Calculated properties

| Crystal | Space group | Method | Estimated energy of the first Ce³⁺ 4f–5d absorption band [eV] |
|---|---|---|---|
| Ba2Ca3Si2N6 | C2/c | r²SCAN+U ΔSCF, scaled to measurement | 1.66 |
| LaMgAlSiN4 | P3_1 | r²SCAN+U ΔSCF, scaled to measurement | 2.26 |
| LiSrAlN2 | P2_1/c | r²SCAN+U ΔSCF, scaled to measurement | 2.04 |
| Sr3SiO5 (strontium oxyorthosilicate) | P4/ncc | PBEsol ΔSCF, scaled to measurement | 2.88 |
| SrCa2AlO4F | I4/mcm | PBEsol ΔSCF, scaled to measurement | 3.14 |
| La3GdO4Cl4 | Pmm2 | r²SCAN+U ΔSCF, scaled to measurement | 3.90 |
| CaScBO4 | Pnma | PBEsol ΔSCF, scaled to measurement | 3.48 |
| LaYO2F2 | R3m | r²SCAN+U ΔSCF, scaled to measurement | 3.46 |